GeSi$_{7}$C$_{2}$ (#160), P = 4 GPa by DFT (PBEsol) → DOS within ~0.2 eV of E$_{F}$ 0.138 states/eV per atom
SrMgAgSn$_{2}$ (#119), ε_[001] = -3%, uniaxial by DFT (PBEsol) → mean atomic volume 25.5 Å3/atom
AuAg3 (I4/mmm), -1% biaxial strain in the (001) plane by DFT (PBEsol) → mean atomic volume 16.6 Å3/atom
AgSbSn$_{2}$ (#123) by PET-MAD-S 1.6 (machine-learned potential) (remark: doubtful: it relaxed to a cell whose proportions differ from the given one's by over 8%) → enthalpy of formation 0.22 eV/atom
Zr$_{3}$C$_{2}$N (#139) by SevenNet-l3i5 (machine-learned potential) → enthalpy of formation -1.19 eV/atom
AgCuAlGaTe4 (I-4) by PET-OMat-S+D3(BJ) (machine-learned potential) → mean atomic volume 28.5 Å3/atom
Sc$_{3}$Co$_{2}$Ga (#123), -3.6% [001] uniaxial strain, lateral dimensions fixed by hybrid DFT (HSE06) (remark: without LO-TO splitting) → top zone-centre optical mode 288 cm⁻¹
Sr$_{2}$Ni$_{2}$Ru$_{2}$Si$_{3}$Ge (#5), biaxial ε$_{∥}$ = -0.75%, (001) plane by PET-OMat-S (machine-learned potential) → lowest zone-center optical phonon frequency (negative if imaginary) 106.6 cm⁻¹
Hf$_{4}$RhAu (#123) by r2SCAN+SOC → DOS within ~0.4 eV of E$_{F}$ 0.571 states/eV per atom
YTlSnI$_{6}$ (#149), using the YTlGeI$_{6}$ cell parameters by hybrid DFT (HSE06) → computed band gap E$_{g}$ 3.17 eV
MgSnO$_{3}$ (#62), using the CdSnO$_{3}$ cell parameters by hybrid DFT (HSE06) → computed smallest direct gap 3.165 eV
Ta$_{6}$O (#12), biaxial ε$_{∥}$ = +1.2%, (001) plane by hybrid DFT (HSE06) → computed band gap E$_{g}$ 0.00 eV
NaAlO$_{2}$ (#194) by DFT (PBEsol) → conduction-band effective mass 0.35 mₑ
A-type Y$_{2}$O$_{3}$ (#164) by SevenNet-0 (machine-learned potential) (remark: without LO-TO splitting) → top zone-centre optical mode 474 cm⁻¹ [measured: Y2O3 (Ia-3): highest zone-centre phonon 592 cm⁻¹ (powder, Raman)]
Pd$_{4}$Al$_{3}$ (#71) by DFT (r2SCAN) → mean atomic volume 14.6 Å3/atom
Cd$_{3}$Zn$_{3}$S$_{2}$Se$_{4}$ (#156), ε_[1$\bar{1}$00] = +0.8%, uniaxial by DFT (r2SCAN) → lowest zone-center optical phonon frequency (negative if imaginary) 24.43 cm⁻¹
Rh$_{3}$CoGa$_{2}$ (#164) by DFT-LDA → computed band gap E$_{g}$ 0.00 eV
TaMoNiPt (#47) by DFT (r2SCAN) → enthalpy of formation -0.33 eV/atom
Mg$_{2}$NiAg (#123) by hybrid DFT (HSE06) (remark: doubtful: it includes the strain energy of another functional's geometry) → enthalpy of formation -0.18 eV/atom
BiSeBr (#11) by HSE06+D3 → unit-cell parameter a 7.044 Å, length of lattice vector b 4.142 Å, c-axis lattice parameter 7.325 Å, ρ 6.109 g cm⁻³, mean distance to the closest neighbouring atom 2.889 Å, lattice angle β of the conventional cell 110.7 deg [measured: BiSeBr (Pnma): density 6.94 g/cm³ (298 K, X-ray)]
Au$_{3}$NbSeTe$_{3}$ (#160) by hybrid DFT (HSE06) → computed smallest direct gap 1.868 eV
CaMgIn (#129), P = 3 GPa by DFT-LDA → mean atomic volume 24.6 Å3/atom
TiSi$_{3}$C$_{4}$ (#38), ε_[010] = +0.75%, uniaxial by DFT (r2SCAN) → longest center-to-vertex distance in the Si coordination polyhedron 1.943 Å, avg. transverse strain ε$_{T}$ -0.187 %
InAlPAs (#25), biaxially strained by +3% in the (001) plane, cell otherwise fixed by LMBJ → computed smallest direct gap 1.537 eV
ZrTa$_{2}$Ru$_{6}$In$_{3}$ (#65) by DFT (PBEsol) → computed band gap E$_{g}$ 0.00 eV
ZrSi (#225) by DFT (r2SCAN) → electron-phonon coupling parameter 0.183, electronic mean free path ℓ at 300 K 14.32 nm
HfTeSe (#12), biaxial ε$_{∥}$ = -1.5%, (100) plane by DFT (r2SCAN) → DOS within ~0.2 eV of E$_{F}$ 0.085 states/eV per atom
RbCdP (#187) by M11 → computed smallest direct gap 4.790 eV
PdNiGa$_{2}$ (#123) by PET-OMat-S (machine-learned potential) (remark: without LO-TO splitting) → top zone-centre optical mode 197 cm⁻¹
Mo2AlSb3 (P-4m2) by MACE-MPA-0 (machine-learned potential) (remark: doubtful: the cell is unstable against strain in DFT) → Voigt–Reuss–Hill shear modulus 52.01 GPa, aggregate Young's modulus Y (VRH) 138.8 GPa, elastic tensor component C$_{11}$ 196.5 GPa, elastic tensor component C$_{12}$ 165.8 GPa, elastic tensor component C$_{13}$ 88.25 GPa, elastic tensor component C$_{33}$ 192.6 GPa
Na$_{4}$BaP$_{2}$ (#166) by DFT (r2SCAN) → lowest zone-center optical phonon frequency (negative if imaginary) 66.43 cm⁻¹, ⟨ε$_{∞}$⟩ 6.892, n$_{avg}$ (long-wavelength limit, mean over directions) 2.625
BaSr$_{2}$LaO$_{4}$ (#8) by SOGGA → enthalpy of formation -2.74 eV/atom